[PW91] Cl2Cu2P2W, 2D sheet (remark: doubtful): ionization potential = 4.60 eV
[rSCAN] (110) antifluorite Li2S surface, 6.0 Å thick layer: ionization potential = 5.60 eV
[HSE06@PBE] Sb2Se3 (space group Pnma), sheet, 1 layer: ionization potential = 5.48 eV; vs measured: Sb2Se3 (orthorhombic, Pbnm setting, Pnma): ionisation energy = 5.13 eV ((100) face, XPS valence band edge and secondary electron cut-off)
[DFT-LDA] (001) Si surface (space group C2/m), hydrogen-terminated film, 17.3 Å thick: ionization potential = 4.97 eV
[GGA-PBE] (110) CsF6GeRb surface (space group F-43m), 6.4 Å thick layer: ionization potential = 8.03 eV
[DFT-LDA] (010) ordered Hg0.6Zn0.4Se0.2Te0.8 surface (space group Cm), 4.5 Å thick layer: ionization potential = 5.42 eV
[GGA-PBE] (0001) ilmenite-type MgO3Si surface, 13.7 Å thick layer: ionization potential = 5.07 eV
[GGA-PBEsol] N2ScY, (11-20)-cut slab, approximately 8 Å thick, with Al on the outermost Sc sites: ionization potential = 3.48 eV
[GGA-PBE] WS2, neutral W vacancy in a sheet, 36-atom cell: ionization potential = 5.62 eV
[r2SCAN+D3(BJ)] Ga2AlP3 (space group Imm2), (010) surface, 11.7 Å film: ionization potential = 5.74 eV
[LAK] BiS4SbSn, neutral Bi_Sb center in a sheet, 28-atom supercell (remark: doubtful): ionization potential = 6.01 eV
[HSEsol] chalcopyrite CuGaS2 (space group I-42d), (110) surface, 7.6 Å film: ionization potential = 6.22 eV
[PBE+D3] (11-20) rhombohedral AlLaO3 surface, 5.4 Å thick layer: ionization potential = 5.82 eV
[r²SCAN] Sc4InN5 (space group Immm), (010) surface, 4.5 Å film: ionization potential = 3.95 eV
[WC] (11-20) ordered Cs0.25K0.75Cl surface (space group R-3m), 11.6 Å thick layer: ionization potential = 5.37 eV
[GGA-PBE] (010) AsIn3PSb surface (space group Cm), 4.4 Å thick layer: ionization potential = 5.08 eV
[HSE06@PBE] (110) Cs2F6Si surface (space group Fm-3m), 12.5 Å thick layer: ionization potential = 9.53 eV
[GGA-PBEsol] Ga2TeSe, sheet (remark: doubtful): ionization potential = 5.61 eV
[HSE06@PBE] CsKS (space group F-43m), (110) surface, 5.5 Å film: ionization potential = 3.75 eV
[r²SCAN] ordered HfSTe0.5Se0.5, 2D sheet: ionization potential = 5.49 eV
[PBE+D3(BJ)] (001) ClKO4 surface (space group Pnma), 3.6 Å thick layer: ionization potential = 7.32 eV
[HSE06@PBE] (100) F2HNa3 surface (space group C2/m), 15.1 Å thick layer: ionization potential = 5.30 eV
[HSEsol] (11-20) ordered AlP0.6As0.4 surface (space group R3m), 7.9 Å thick layer: ionization potential = 6.08 eV
[DFT-LDA] SnO (space group Pmn21), sheet, 1 layer: ionization potential = 5.67 eV; vs measured: SnO (P4/nmm): ionisation energy = 4.65 eV (film, p-type, measured in air, photoelectron spectroscopy in air)
[DFT-LDA] PtS2 (space group P-3m1), 2D sheet, 3-layer slab: ionization potential = 5.33 eV
[HSE06@PBE] CdHgZnTe3 (space group Cm), (010) surface, 9.2 Å film: ionization potential = 5.60 eV
[DFT-LDA] (110) rock-salt OSr surface, 3.6 Å thick layer: ionization potential = 3.55 eV
[PBE+D3(BJ)] BaClH, (100)-cut slab, approximately 9 Å thick: ionization potential = 4.87 eV
[GGA-PBEsol] (110) FLi surface, 4.3 Å thick layer: ionization potential = 6.85 eV; vs measured: FLi (Fm-3m): ionisation energy = 12 eV (photoemission threshold, Eg + Ea)
[GGA-PBE] ordered W0.5Mo0.5Te2 (space group Pmmn), 2D sheet, 1 monolayer: ionization potential = 4.68 eV
[GGA-PBEsol] HgPbSTe (space group R3m), (11-20) surface, 9.6 Å film: ionization potential = 5.09 eV
[GGA-PBEsol] (0001) A-type O3Sc2 surface, 5.6 Å thick layer: ionization potential = 7.10 eV